Compound	Symmetry	System	Functional	Remark	Result	measured
Al1 As3 In4 P2(100) slab	C2	18.7 Å thick layer	PET-OMAD-S (machine-learned potential)	-	surface energy 0.86 J/m2	-
Cl1 Ga1 Te1	Pnnm	-	PBE+D3(BJ)	-	volume 28.5 Å³/atom	volume = 28.80 Å³/atom (diffraction)
Br1 Cd1 Cl1	Pmm2	-	PBE+D3(BJ)	-	energy of mixing from CdCl2 and CdBr2 in the P-4m2 structure 1.565 meV/atom	-
Pb3 Sn1 Te4	P4/mmm	-	PBEsol0	-	computed band gap 1.32 eV	-
Mo1 Se4 W1	Pmmn	-	HSE06@PBE	-	computed smallest direct gap 1.586 eV	Mo1 Se4 W1 (alloy, P63/mmc): smallest direct gap = 1.6 eV (80 K, reflectance)
Ga2 Li1 Pd1	Fm-3m	-	r²SCAN	-	density of states within about 0.4 eV of the Fermi level 0.216 states/eV per atom	-
Hf1 O4 Ti1	Pmma	neutral vacancy on the Hf sublattice (VHf), periodic cell with 24 atoms	PBEsol+U	-	net spin moment of the cell 2 μB; largest spin moment on one atom 0.465 μB	-
Mo1 O6 W1	Pm	-	LDA	doubtful	electron effective mass 0.66 m_e	-
wurtzite MgTe(10-10) slab	-	11.9 Å thick layer	GGA-PBEsol	-	ionization potential 5.88 eV	-
Hf1 O4 Sn1(001) slab	P2/c	10.6 Å thick layer	HSE06@PBE	-	ionization potential 7.27 eV	-
epsilon-InSe	-	neutral In antisite on the Se site (InSe) (site 1 of 2), -2% biaxial (0001) strain, 32-atom supercell, In-rich conditions	PBE+D3(BJ)	-	formation energy 1.55 eV	-
Mn3Cu2AuSn2	Pm	-	GGA-PBE	-	density 9.527 g/cm³; mean distance to the nearest neighbour 2.692 Å; lattice constant a 5.668 Å; lattice constant b 4.440 Å; lattice constant c 5.730 Å; β of the conventional cell 118.6 °	-